Simulation summary

At the r2SCAN+U level, Fe2O3 (P-6m2, hexagonal) shows a formation energy of -1.5 eV per atom. When Fe2O3 (R-3c) is measured, the formation enthalpy is -820 kJ/mol (heated to 1000 C).
According to DFT-r2SCAN, Be3B2C (Pnma) has a formation energy of -0.1 eV per atom.
At the DFT-r2SCAN level, La3Co2Pd18Si6 (Immm) shows a formation energy of -0.7 eV per atom.
According to DFT-r2SCAN, Fe4Ta (I4/mmm, tetragonal) has a formation energy of 0.0 eV per atom.
At the DFT-r2SCAN level, Ru3ScGe (P2_1/m, monoclinic) shows a formation energy of -0.4 eV per atom.
At the r2SCAN+rVV10 level, inverse perovskite PbSr3O shows a formation energy of -1.7 eV per atom.
According to LAK, KSb (P2_1/c, monoclinic) has a formation energy of -0.6 eV per atom. When KSb (P21/c) is measured, the formation enthalpy is -83 kJ/mol (298 K, thermochemical tables).
At the r2SCAN+U level, InCoBaO4 (I4/mcm, tetragonal) shows a formation energy of -1.8 eV per atom.
According to DFT-r2SCAN, Ga3V4Nb (Im-3m, cubic) has a formation energy of -0.3 eV per atom.
According to DFT-r2SCAN, Mo2ScN3 (C2/c, monoclinic) has a formation energy of -1.1 eV per atom.
According to DFT-r2SCAN, SnMgLa2O6 (P2_1/c, monoclinic) has a formation energy of -3.1 eV per atom.
According to DFT-r2SCAN, Ru2CrMg (Fm-3m, cubic) has a formation energy of 0.1 eV per atom.
At the DFT-r2SCAN level, FeS (P321, trigonal) shows a formation energy of -0.5 eV per atom. When FeS (troilite, P-62c) is measured, the formation enthalpy is -100 kJ/mol (298.15 K).
At the r2SCAN+rVV10 level, NbY2S5 (Pnma, orthorhombic) shows a formation energy of -1.9 eV per atom.
At the r2SCAN+rVV10 level, RuAlBiTe5 (Pnma, orthorhombic) shows a formation energy of -0.3 eV per atom.
According to DFT-r2SCAN, Ti2Si5 (Pmma, orthorhombic) has a formation energy of -0.4 eV per atom.